Simulation summary

Within DFT-PBEsol, Ga₂AlAs₂Sb (space group P3m1) (remark: without LO-TO splitting) is found to have a highest Γ-point phonon frequency of 331 cm-1. A nanosheet of TiSeTe was studied in RPBE (remark: doubtful), where its electron affinity (EA) equals 5.02 eV. Within DFT-HSE06, La₂ScFeO₆ (space group P4/mmm) (5 GPa) (remark: doubtful) is found to have a magnetization M of 0.20 μ_B/atom. Within DFT-PBEsol, Ni₂V₂N (space group P4/mmm) is found to have an E_f of -0.46 eV per atom. NbW3Se8 (space group P-6m2) (+1% biaxial strain in the (0001) plane) was studied in GFN1-xTB (tight binding), where its V/N equals 18.9 Å3/atom. Within DFT-r2SCAN, Na4Cd2CS2 (space group P4/mmm) is found to have a minimum optical phonon frequency ω_min at the Γ point (imaginary modes negative) of 37.96 cm-1. Within DFT (LDA), a sheet of GeSb2Se4 (remark: doubtful) is found to have an E_vac − E_VBM of 4.88 eV. Within HSE06@PBE, Bi₂TeO₆ (space group R3̄) is found to have a calculated minimum direct band gap of 4.098 eV. Within DFT-PBE, CoWP (space group Pnma) ((001) in-plane biaxial strain of -1.2%) is found to have a longest Co–neighbour distance in the first coordination sphere of 2.330 Å and an out-of-plane strain normal to (001) of 1.029 %. RbAlPBr (space group Cc) ((100) in-plane biaxial strain of +1%) was studied in DFT-PBEsol, where its CBM effective mass equals 0.29 m_0. Within DFT-PBE, TeO2 (space group P43212) (+1.6% biaxial strain in the (001) plane) is found to have a calculated bandgap energy of 2.69 eV. Measurements on unstrained TeO2 (α, P41212) find an optical gap of 3.75 eV. Within DFT-PBE, M'-YTaO₄ (space group P2/c) (initial space group Pc) is found to have a calculated bandgap energy of 4.06 eV. In experiments on it, the optical gap is 5.1 eV (at an unstated temperature, from absorption and luminescence, on a powder). Pb₄SnTe₅ (space group C2/m) ((100) in-plane biaxial strain of -0.5%) was studied in DFT-PBEsol, where its calculated minimum direct band gap equals 0.420 eV. In experiments on Pb0.8Sn0.2Te (alloy, Fm-3m), the band gap is 0.21 eV (300 K, p-type, near-surface region, from extrapolation of capacitance curve, electrolyte capacitance-voltage). Within DFT-r2SCAN, BaSrHf₂O₆ (space group P4/mmm) (ε_[110] = +2%, uniaxial) is found to have an a-axis lattice constant of 4.162 Å, a unit cell dimension c of 8.244 Å, a ρ of 7.886 g/cc, a mean nearest-neighbour (NN) spacing of 2.231 Å, a smallest first-neighbour distance of hafnium of 2.034 Å and a longest Hf–neighbour distance in the first coordination sphere of 2.088 Å. Within DFT-PBEsol, a nanosheet of NbSSe (remark: doubtful) is found to have an electron work function of 5.88 eV. LaRhGe3 (space group I4mm) (+2% biaxial strain in the (001) plane) was studied in DFT-PBE, where its DOS near E_F (about ±0.2 eV) equals 0.380 states/eV per atom, its strain energy E_s equals 7.537 meV/atom and its half-trace of the in-plane stress tensor (compression negative) equals 2.948 GPa. Within DFT-PBEsol, a nanosheet of Hf₃TiS₈ (lattice fixed to that of Hf₃TiSe₈) is found to have an E_vac − E_VBM of 6.38 eV. In₃GaSbAs₃ (space group R3m) ((0001) in-plane biaxial strain of +1%) was studied in r2SCAN+D3(BJ), where its V/N equals 28.6 Å3/atom. Within DFT (LDA), YScGa2O6 (space group R3) (on the lattice of YScAl2O6) is found to have a calculated minimum direct band gap of 3.791 eV. Within r2SCAN+rVV10, TlBiSe₂ (space group R3̄m) ((0001) in-plane biaxial strain of -1%) is found to have a V/N of 29.3 Å3/atom. Within PET-OMat-S (machine-learned potential), NiZnSn2 (space group P-3m1) (at 7.5 GPa) is found to have a V/N of 18.2 Å3/atom. NaBiSe2 (space group R3m) was studied in MACE-MPA-0 (machine-learned potential), where its minimum optical phonon frequency ω_min at the Γ point (imaginary modes negative) equals 42.23 cm-1. Within PBE+D3(BJ), CdHgBr4 (space group P-4m2) (+1% biaxial strain in the (001) plane) is found to have a strain energy E_s of 0.307 meV/atom and a half-trace of the in-plane stress tensor (compression negative) of 0.170 GPa. Within SCAN, PtNi₃SiGe₃ (space group Pm) is found to have a DOS near E_F (about ±0.2 eV) of 0.286 states/eV per atom. Bi2TeSe (space group P3m1) (+1.5% uniaxial strain along [11-20]) was studied in GFN1-xTB (tight binding), where its V/N equals 28.8 Å3/atom. Within PBEsol+D3(BJ), Li₃SbO₄ (space group P4̄3m) is found to have a reciprocal of the direction-averaged inverse hole effective mass of 4.828 m_0. AuCuI₂ (space group R3m) was studied in PET-OMat-S (machine-learned potential), where its E_f equals -0.13 eV per atom. A sheet of CoNiO4 (-1% uniaxial strain along a shortest lattice vector) was studied in DFT-PBE, where its DOS near E_F (about ±0.2 eV) equals 0.418 states/eV per atom, its spin polarization near the Fermi level equals -95.03 % and its maximum site-projected spin moment equals 0.753 Bohr magnetons. Within DFT (LDA), NaCl-type InAs (ε_[110] = +0.8%, uniaxial) is found to have a calculated bandgap energy of 0.00 eV. In experiments on unstrained InAs (F-43m), the band gap is 0.35 eV (bulk). Ti3Si3N8 (space group P-6) was studied in DFT-PBE, where its CBM effective mass equals 1.18 m_0. InAl3O6 (space group Pm) was studied in DFT-PBEsol, where its reciprocal of the direction-averaged inverse hole effective mass equals 2.828 m_0. Within DFT-PBEsol, BaSrZr₂O₆ (space group P4/mmm) is found to have a ρ of 5.814 g/cc, a mean nearest-neighbour (NN) spacing of 2.250 Å, an a-axis lattice constant of 5.881 Å, a unit cell dimension c of 4.157 Å and a ⟨d⟩ from the Zr site to its 6 NNs of 2.079 Å.